| compound | space group | system | theory | remark | volume [Å³ per atom] | observed |
|---|---|---|---|---|---|---|
| VSe | P63/mmc | uniaxial strain ∥ [0001]: -1% | PBEsol | not the ground state | 16.6 | unstrained VSe (P63/mmc): volume 16.59 Å³/atom (diffraction) |
| Cs2Pt3Te4 | Fmmm | - | r²SCAN | - | 34.7 | - |
| TiMo3Si2 | Fmm2 | - | HSE06 | - | 14.4 | - |
| LiNO3 | R-3c | - | HSE06 | - | 9.7 | - |
| BaRhSi3 | Fmm2 | - | PBEsol | - | 18.8 | - |
| TaInS2 | P-6m2 | - | r²SCAN | - | 20.9 | - |
| Na2SiSeO6 | R3 | +0.75% isotropic strain within the (11-20) plane | PET-OMat-S (machine-learned potential) | - | 11.1 | - |
| SrAl2SnO6 | R3 | - | HSE06 | - | 10.6 | - |
| rhombohedral Al4C3 | R-3m | -1% isotropic strain within the (10-10) plane | PET-MAD-S 1.6 (machine-learned potential) | - | 11.4 | unstrained Al4C3 (R-3m): volume 11.42 Å³/atom (diffraction) |
| TiNbZn2 | P4/mmm | uniaxial strain ∥ [100]: -1% | r²SCAN | - | 15.4 | - |
| VMo | Cmmm | - | LDA | - | 13.8 | - |
| TaNbV2C2 | P3m1 | - | MACE-MPA-0 (machine-learned potential) | - | 12.6 | - |